DFT results

orthorhombic Ag1 Na2 P1 (space group Cmcm, orthorhombic) by r²SCAN => volume 21 Å³ per atom
hexagonal Al1 Co1 Sc3 (space group P6_3/mmc, hexagonal) by r²SCAN => volume 20 Å³ per atom
ZrNbPd12Sb2 (space group I4/mmm), +0.8% uniaxial strain along [100] by GGA-PBEsol => volume 16 Å³ per atom
orthorhombic lanthanum diantimonide (space group Cmmm, orthorhombic) by SevenNet-l3i5 (machine-learned potential) => volume 30 Å³ per atom
monoclinic Na1 Sb1 Se2 (space group C2/c, monoclinic) by HSE06 => volume 28 Å³ per atom
orthorhombic Co1 N3 Sr3 (space group Cmcm, orthorhombic) by r²SCAN => volume 18 Å³ per atom
monoclinic Ba2 Cl2 O2 Zn1 (space group C2/m, monoclinic) by HSE06 => volume 24 Å³ per atom
trigonal Ca1 Ge1 O6 Se1 (space group P312, trigonal) by SevenNet-l3i5 (machine-learned potential) => volume 12 Å³ per atom
monoclinic Ag2 Pb1 S3 (space group Cc, monoclinic) by PET-OMat-S (machine-learned potential) => volume 26 Å³ per atom
wurtzite InSb (space group P63mc) by MS-PBEl => volume 36 Å³ per atom [experimental value: InSb (F-43m): volume 34.12 Å³/atom (diffraction)]
orthorhombic Hg2 S1 Se2 Zn1 (space group Cmc2_1, orthorhombic) by PET-MAD-S 1.6 (machine-learned potential) => volume 26 Å³ per atom
monoclinic ordered Ge0.5Sn0.5O2 (space group C2, monoclinic) by GGA-PBEsol => volume 19 Å³ per atom